Calculated properties

| Compound | Space group | Case | lab value | Functional | Remark | Result |
|---|---|---|---|---|---|---|
| Fe | Fm-3m | at 7.5 GPa | Fe (Fm-3m) at ambient pressure: volume = 11.58 Å³/atom (diffraction) | LDA | doubtful | volume 9.4 Å³ per atom |
| rhombohedral Cu2CrBr6 | R-3 | - | - | r2SCAN+rVV10 | - | formation enthalpy -0.88 eV atom⁻¹ |